Computed values

MS0 run on CoIrSi4 (space group R-3m) finished: computed bandgap = 0.0 eV
GGA-PBEsol run on AuZn2Al (space group I-4m2), fixed CuZn2Al cell finished: N(E) within ~0.2 eV of EF = 0.334 states/eV per atom, mean Fermi velocity ⟨vF⟩ = 9.376 10⁵ m/s, direction-averaged Drude plasma frequency = 8.513 eV, ωp (basal plane) = 8.563 eV, bare c-axis plasma frequency ωp,c = 8.411 eV, product of resistivity and electron mean free path, averaged over directions = 7.689 10⁻¹⁶ Ω m²
HISS run on TiCuAl2 (space group R3m) finished: computed bandgap = 0.0 eV
r2SCAN+D3(BJ) run on In3AsS2Se4 (space group Cm), on the lattice of Sb3AsS2Se4 (remark: without LO-TO splitting) finished: highest Γ-point phonon frequency = 257 cm-1
r²SCAN run on Fr2CaZnI6 (space group P-3m1) finished: direction-averaged hole mass mh (harmonic mean) = 1.082 m0
GGA-PBEsol run on ordered Sc0.5In0.5N (space group R-3m) finished: direction-averaged hole mass mh (harmonic mean) = 0.399 m0, G_VRH = 110.1 GPa, VRH Young's modulus = 278.2 GPa, elastic constant C11 = 386.7 GPa, elastic constant C12 = 114.5 GPa
r2SCAN+D3(BJ) run on tetragonal barium peroxide (space group I4/mmm) finished: direction-averaged hole mass mh (harmonic mean) = 3.033 m0
r²SCAN run on Ag3SbO4 (space group P-43n), -1% uniaxial strain along [110] (remark: without LO-TO splitting) finished: highest Γ-point phonon frequency = 677 cm-1
optB88-vdW run on TlCdRhCl6 (space group P312), +1% (10-10) biaxial strain, out-of-plane dimension fixed finished: computed bandgap = 1.4 eV
HSE run on LaZrPd2Sb2 (space group P-3m1) finished: average volume per atom = 22 Å^3/atom
PET-MAD-S 1.6 (machine-learned potential) run on Ti3N2 (space group R3m) finished: average volume per atom = 11 Å^3/atom
GGA-PBEsol run on YbHgSn (space group P63mc), +1% equibiaxial strain in (0001) (remark: doubtful) finished: N(E) within ~0.2 eV of EF = 1.334 states/eV per atom
r2SCAN+D3(BJ) run on alpha-silver gallium oxide (space group R-3m) finished: average volume per atom = 12 Å^3/atom; vs lab value: AgGaO2 (Pna21): volume = 13.59 Å³/atom (293 K, diffraction)
rVV10 run on AlPSe3 (space group C2/m) finished: average volume per atom = 26 Å^3/atom
GGA-PBEsol run on ordered HgSi0.25Ge0.75 (space group R3m) finished: average volume per atom = 25 Å^3/atom
GGA-PBEsol run on Ti2SiC (space group P4/mmm) finished: elastic constant C13 = 63.68 GPa, elastic constant C33 = 363.3 GPa, elastic constant C44 = 48.25 GPa, Poisson's ratio (Voigt–Reuss–Hill average) = 0.288, polycrystalline P-wave velocity = 7.950 km s⁻¹, polycrystalline shear wave velocity = 4.341 km s⁻¹
BEEF-vdW run on CsAgPbF6 (space group P312) finished: enthalpy of formation = -2.1 eV/atom
r2SCAN+rVV10 run on MgZnHgCl6 (space group Cm) finished: computed bandgap = 3.1 eV
SevenNet-0 (machine-learned potential) run on delafossite ScCuO2 (space group R-3m), uniaxial strain ε = -0.8% along [1-100] finished: average volume per atom = 13 Å^3/atom; vs lab value: unstrained ScCuO2 (R-3m): volume = 12.75 Å³/atom (diffraction)
r2SCAN0 run on HfSnGe2O8 (space group Cmmm) finished: computed minimum vertical band gap = 4.887 eV
r2SCAN+D3(BJ)-ATM run on ordered Cs0.5K0.5SbS0.5Se1.5 (space group P1), -2.25% (001) biaxial strain, out-of-plane dimension fixed finished: average electronic part of the relative permittivity = 5.322, directionally averaged long-wavelength refractive index = 2.307
HSE run on ordered Mg0.25Zn0.75Se0.75Te0.25 (space group Pmm2), fixed CdZn3Se3Te cell finished: lowest zone-centre optic mode frequency (negative when imaginary) = 51.41 cm-1
HSE run on Ga3NPSb (space group P3m1), at 8 GPa (remark: doubtful) finished: N(E) within ~0.2 eV of EF = 0.079 states/eV per atom
GGA-PBEsol run on Ag2MgSiO4 (space group C2/m) (remark: without LO-TO splitting) finished: highest Γ-point phonon frequency = 717 cm-1